Calculations on Sr₂LaSi [P4/nmm] with DFT-r2SCAN yield a volume of 44.9 Å3/atom.
With r2SCAN+rVV10, we obtain for BiGaO₃ [Cm] a volume of 12.8 Å3/atom.
Calculations on BeSnN₂ [P2₁] with r2SCAN+rVV10 yield a volume of 11.2 Å3/atom.
Measurements on ErMnO3 (P63cm) find a volume of 12.32 Å³/atom (293 K, diffraction). With r2SCAN+U, we obtain for erbium manganite [Pnma] a volume of 11.1 Å3/atom.
With DFT-r2SCAN, we obtain for YCrRu [Imma] a volume of 18.1 Å3/atom.
With r2SCAN+rVV10, we obtain for AuInZrO5 [P4212] (no spin) a volume of 11.4 Å3/atom.
Calculations on Fe₄CoNiPd₂Al₈ [P4/mmm] with r2SCAN+rVV10 yield a volume of 12.5 Å3/atom.
With DFT-HSE06, we obtain for AuHfTiO₅ [Pbcn] a volume of 12.7 Å3/atom.
Calculations on Hf₂W₃Tc₂Zn [P4/mmm] with DFT-r2SCAN yield a volume of 16.5 Å3/atom.
Calculations on Hf₂WO₇ [P2₁/c] (spin-restricted) with r2SCAN+rVV10 yield a volume of 12.2 Å3/atom.
With DFT-r2SCAN, we obtain for Ir₃Cu₅ [P4/n] a volume of 12.8 Å3/atom.
With DFT-r2SCAN, we obtain for Li2Ti2VN5 [Cm] a volume of 9.2 Å3/atom.
Experimentally, CuO (C2/c) has a volume of 10.13 Å³/atom (diffraction). Calculations on copper(II) oxide [P4₂/m] with DFT-r2SCAN yield a volume of 10.0 Å3/atom.
Calculations on V2MoO6 [P21/c] with r2SCAN+U yield a volume of 10.4 Å3/atom.
With DFT-r2SCAN, we obtain for BaLaO2 [C2/m] a volume of 21.9 Å3/atom.
Calculations on Mg₃MoN₄ [P-1] with DFT-r2SCAN yield a volume of 10.2 Å3/atom.
With r2SCAN+U, we obtain for VSi₂O₆ [C2/c] a volume of 11.4 Å3/atom.
With r2SCAN+rVV10, we obtain for Y3AlSb4 [Pmn21] a volume of 29.6 Å3/atom.
Calculations on RaCuNbS4 [I-4] with DFT-r2SCAN yield a volume of 25.2 Å3/atom.
Calculations on Ga₂Si₂O₇ [P-31m] (spin-restricted) with DFT-r2SCAN yield a volume of 11.9 Å3/atom.
Calculations on V₅O₁₂ [I-4] with DFT-r2SCAN yield a volume of 11.3 Å3/atom.
With DFT-r2SCAN, we obtain for CoNi3B2 [Fmm2] a volume of 8.6 Å3/atom.
Calculations on MgSc₂TaS₆ [C2/m] with r2SCAN+rVV10 yield a volume of 20.2 Å3/atom.
With DFT-r2SCAN, we obtain for Cu5O4F [P21/m] a volume of 12.4 Å3/atom.
With DFT-r2SCAN, we obtain for ZrAuTl [P6₃/mmc] a volume of 21.1 Å3/atom.
Calculations on Ir2SiO6 [P21] with DFT-r2SCAN yield a volume of 10.8 Å3/atom.
Calculations on SiSe₃ [P2₁/c] with r2SCAN+rVV10 yield a volume of 27.7 Å3/atom.
Calculations on Li₂NbO₃ [R-3c] with DFT-r2SCAN yield a volume of 9.2 Å3/atom.
With DFT-r2SCAN, we obtain for NbOF [P2/m] a volume of 15.4 Å3/atom.
Calculations on NaSrNbVO6 [Fdd2] with DFT-r2SCAN yield a volume of 11.9 Å3/atom.
Calculations on Li3Mo4O5N3 [Cmc21] with r2SCANh yield a volume of 9.7 Å3/atom.
When LaNbO4 (C2/c) is measured, the volume is 13.95 Å³/atom (diffraction). Calculations on fergusonite lanthanum niobate [C2/c] with r2SCANh yield a volume of 13.9 Å3/atom.